formula	space group	case	method	remark	result	lab value
Cd3ZnSe4	R3m	-	evGW0@PBEsol	-	calculated band gap 1.4 eV	-
ScHfIn$_{4}$	F$\bar{4}$3m	-	AM05	-	calculated band gap 0.0 eV	-
YMnCuP2	I-4m2	-	SCAN+rVV10	not the ground state; doubtful: it relaxed to a cell whose proportions differ from the given one's by over 8%	calculated band gap 0.0 eV	-
Mg$_{2}$CuInSe$_{4}$	P1	ordering with P1 symmetry, 50% of pairs unlike	MACE-MPA-0 (machine-learned potential)	-	energy relative to the Cm order with 46% unlike pairs 11.16 meV/atom	-
ZrTiGeSi$_{3}$	C2	+3.6% strain applied along the [001] axis	PBEsol	-	calculated band gap 0.0 eV	-
GaN	R3m	-	r2SCAN	-	volume 11 Å³/atom	GaN (P63mc): volume = 11.52 Å³/atom (diffraction)
ZrNbC	P-3m1	at 5 GPa	r2SCAN-L	-	density of states within about 0.4 eV of the Fermi level 0.697 states/eV per atom	-
SrLaVO$_{4}$	Cmmm	-	HISS	-	largest spin moment on one atom 1.609 μB	-
MgHg2STe2	Cm	at 2 GPa	HSE06	-	longest distance from Mg to its first shell of neighbours 2.401 Å; change in volume -4.083 %	-
Ta2W3C2N3	Amm2	-4.5% biaxial strain in the (010) plane	r2SCAN	doubtful: the k-mesh, or the interpolation on it, may be too coarse	density of states within about 0.2 eV of the Fermi level 0.173 states/eV per atom	-
Fe$_{3}$CoPtNi$_{7}$	Pmmm	(001) plane strained biaxially by -0.5%	HSE06	-	net moment 1.5 μB/atom	-
Nb$_{2}$WGe$_{2}$	P4/mbm	-	r2SCAN	-	elastic constant C33 275.0 GPa; elastic constant C44 133.2 GPa; Poisson's ratio (Hill average) 0.282; longitudinal speed of sound in a polycrystal 5.720 km/s; transverse speed of sound in a polycrystal 3.152 km/s; elastic Debye temperature 413.6 K	-
TiPtTe4	P2/m	at 1.5 GPa	r2SCAN+D3(BJ)	-	volume 26 Å³/atom	-
HfCu$_{4}$Cd	F$\bar{4}$3m	-	HSE06	without LO-TO splitting	top optical phonon 306 cm-1	-
Al$_{6}$Ge$_{5}$	R$\bar{3}$c	-	PBEsol	-	energy of formation 0.0 eV/atom	-
Sc$_{6}$As$_{4}$TeS	C2/m	-	vdW-DF3-opt2	-	calculated band gap 0.0 eV	-
Mo$_{4}$W$_{5}$	C2/m	-	PBEsol	-	volume 16 Å³/atom	-
Ti$_{2}$VSi$_{3}$	Amm2	(010) plane strained biaxially by -0.5%	PBEsol	-	volume 14 Å³/atom	-
cubic TiAl$_{3}$	-	-	EAM (force field)	without LO-TO splitting	top optical phonon 390 cm-1	-
AuInSnTe4	I-4	-	HSE06	-	calculated band gap 0.9 eV	-
Mn$_{8}$Sn	I4/mmm	+2% strain applied along the [001] axis	r2SCAN	-	density of states within about 0.2 eV of the Fermi level 1.029 states/eV per atom; energy relative to the unstrained cell 2.913 meV/atom; uniaxial stress, positive in tension 4.005 GPa	-
W$_{2}$Mo$_{2}$CrC$_{5}$	Cm	-	mBEEF	-	density of states within about 0.4 eV of the Fermi level 0.232 states/eV per atom	-
Ge$_{2}$Sn$_{3}$S$_{6}$Se$_{4}$	P3m1	in the Ti$_{2}$Sn$_{3}$S$_{6}$Se$_{4}$ lattice	HSE06+D3(BJ)	-	calculated smallest direct gap 1.452 eV	-
NaSrSbCl$_{6}$	P312	in the NaCaSbCl$_{6}$ lattice	r2SCAN	-	bulk modulus 27 GPa	-